{"compound": "tetragonal diiron boride", "observed": "formation enthalpy = -66.89 kJ/mol, or -0.2311 eV/atom (powder, 298 K)", "method": "WC", "remark": "doubtful: it includes the strain energy of another functional's geometry", "heat of formation [eV atom⁻¹]": -0.33}
{"compound": "W2S3O3", "space_group": "C2/m, #12", "method": "r2SCAN+rVV10", "V/N [Å^3/atom]": 20.4}